First-principles data

We ran MACE-MPA-0 (machine-learned potential) on the platinum lithium silicide PtLiSi [F4̄3m] (+1% equibiaxial strain in (001)) and found that its atomic volume is 16 A^3/atom.
We ran PBEsol on Li₄GeCO₆ [C2] (at a pressure of 12 GPa) and found that its atomic volume is 8 A^3/atom.
We ran PBE+D3(BJ)-ATM+SOC on HfSiSe [P4/nmm] (+2% equibiaxial strain in (001)) and found that its average in-plane stress (σxx + σyy)/2 (tensile > 0) is 4.633 GPa.
When the titanium niobium vanadium nitride Ti₂Nb₃VN₆ [Cm] (-2% equibiaxial strain in (001)) is calculated with PBE, the electronic DOS in a window of about ±0.4 eV centered on the Fermi energy is 0.453 states/eV per atom, the strain energy per atom is 15.00 meV per atom and the average in-plane stress (σxx + σyy)/2 (tensile > 0) is -12.18 GPa.
We ran EAM (force field) on the Co-Ni-Cu compound CoNiCu₂ [Pmm2] and found that its compression modulus is 132 GPa.
When Ge₂V₃C₃Sn₂ [P3m1] is calculated with MS2 (remark: doubtful: it includes the strain energy of another functional's geometry), the heat of formation is 0.7 eV/atom.
We ran PBEsol on the copper cadmium tungsten oxide Cu₂CdWO₄ [I4mm] (at a pressure of 4 GPa) and found that its atomic volume is 14 A^3/atom.
In the lab, unstrained CaS (Fm-3m) shows a band gap of 4.41 eV. When rock-salt CaS [Fm3̄m] ([110], [001] shear strain component = +2.25%) is calculated with B3PW91, the calculated bandgap is 4.2 eV.
When Al2O3 (corundum, R-3c) at ambient pressure is measured, the band gap is 9.1 eV (300 K, normal-incidence specular reflectance). We ran PBEsol on α-Al2O3 [R-3c] (at 9 GPa) and found that its calculated bandgap is 6.5 eV.
When an ultrathin sheet of Bi₄Te₃Se₃ is calculated with PBE, the ionization potential is 5.6 eV.
We ran PBE+U on Na₂MnSiO₄ [Pmn2₁] and found that its lattice constant a is 6.442 Å, its cell parameter along the b axis is 6.161 Å and its c is 5.449 Å.
We ran optB88-vdW on the Fe-Co-Ni compound FeCo₄Ni [P3m1] and found that its atomic volume is 11 A^3/atom.
We ran optB86b-vdW on IrCu5 [R-3m] and found that its electronic DOS in a window of about ±0.2 eV centered on the Fermi energy is 0.596 states/eV per atom.
When PbSi₄Ge₅ [Imm2] is calculated with SevenNet-0 (machine-learned potential), the heat of formation is 0.1 eV/atom.
We ran PBEsol on In₅Sb₄Bi [Imm2] (-1.5% equibiaxial strain in (001)) and found that its lattice constant a is 4.588 Å, its cell parameter along the b axis is 22.85 Å, its c is 6.645 Å, its mass density is 6.056 g/cm^3, its ⟨dNN⟩ is 2.819 Å and its shortest In nearest-neighbour distance is 2.812 Å.
We ran rev-vdW-DF2 on PbSi₂S [Cm] (at a pressure of 1.5 GPa) and found that its electronic DOS in a window of about ±0.4 eV centered on the Fermi energy is 0.297 states/eV per atom.
In experiments on Ge (Fd-3m), the Knoop hardness is 7.65 GPa, the longitudinal speed of sound is 5.295 km/s (cubic, 0 K), the transverse speed of sound is 3.2 km/s (cubic) and the Debye temperature is 374 K (diamond, 300 K). We ran PBE on Ge and found that its theoretical Vickers hardness (Hv, empirical model) is 6.678 GPa, its longitudinal acoustic velocity (polycrystalline average) is 4.843 km s⁻¹, its S-wave velocity of the polycrystalline material is 2.958 km s⁻¹ and its Debye temperature ΘD from the average sound velocity is 337.8 K.
We ran LDA on In₃ClBr₂ [P6̄m2] and found that its elastic tensor component C13 is 27.75 GPa, its elastic tensor component C33 is 51.18 GPa and its elastic tensor component C44 is 13.86 GPa.
When ZrSi₅N₈ [Pm] (lattice parameters set to TiSi₅N₈ values) is calculated with PBEsol, the ⟨dNN⟩ is 1.731 Å and the avg. NN distance at the Zr site (4 neighbors) is 1.963 Å.
We ran PBEsol on the vanadium titanium silicide VTiSi [F4̄3m] and found that its lowest zone-center optical phonon frequency (negative if imaginary) is 176.3 1/cm.
In experiments on unstrained Rb2MnTe2 (Ibam), the volume is 39.08 Å³/atom (diffraction). When the rubidium manganese telluride Rb₂MnTe₂ [Ibam] (-2.25% equibiaxial strain in (001)) is calculated with PBEsol, the atomic volume is 37 A^3/atom.
When the Sc-V compound ScV [R3̄m] is calculated with PBEsol (remark: doubtful), the lattice constant a is 2.904 Å, the c is 14.18 Å, the mass density is 4.614 g/cm^3 and the ⟨dNN⟩ is 2.897 Å.
Experiment gives LaFeO3 (orthorhombic perovskite, Pnma) an ordered moment of 4.6 μB (for Fe). We ran PBE on rhombohedral LaFeO₃ (spins antiparallel between neighbouring (0001) planes) and found that its maximum local spin moment is 3.731 Bohr magnetons and its energy relative to the ferromagnetically initialized state is -126.0 meV per Fe atom.
When the copper indium gallium oxide Cu₄In₃GaO₈ [P2/m] (uniaxial strain ∥ [100]: +3%) is calculated with PBE, the calculated bandgap is 0.4 eV.
Measurements on unstrained BaTiO3 (Pm-3m) find a band gap of 3.41 eV (thermal gap from high-temperature equilibrium conductivity (above 600 C), conductivity minimum vs PO2). When cubic BaTiO₃ (uniaxial strain ∥ [110]: +1%) is calculated with PBE0, the calculated minimum direct energy gap is 3.869 eV.
We ran PBE on GeSiCSn [Pmm2] and found that its lattice constant a is 3.271 Å, its cell parameter along the b axis is 4.006 Å, its c is 5.636 Å, its mass density is 5.203 g/cm^3 and its ⟨dNN⟩ is 2.135 Å.
We ran MACE-MPA-0+D3(BJ) (machine-learned potential) on SnGe₂SiO₈ [Pmmm] (uniaxial strain ∥ [010]: -2%) and found that its strain energy per atom is 5.138 meV per atom and its applied uniaxial stress (σ > 0 for tension) is -8.498 GPa.
We ran PBEsol on SrMnSbF [P4/nmm] and found that its atomic volume is 21 A^3/atom.
When Pb₅S₄Se [R3̄m] (+1.6% strain along the [11̄00] axis, no transverse cell relaxation) is calculated with MACE-MPA-0 (machine-learned potential), the strain energy per atom is 1.706 meV per atom and the applied uniaxial stress (σ > 0 for tension) is 1.209 GPa.
In experiments on Ni2In (P63/mmc), the volume is 13.56 Å³/atom (diffraction). When hexagonal Ni₂In [P6₃/mmc] is calculated with PBEsol, the atomic volume is 13 A^3/atom.
We ran PBE on SrPbGeO₄ [P2₁2₁2₁] (+0.75% equibiaxial strain in (010)) and found that its effective mass of electrons is 0.89 m0.
When Pd₄Se₃S₅ [R3] (-1.6% equibiaxial strain in (0001)) is calculated with MS2, the calculated bandgap is 0.0 eV.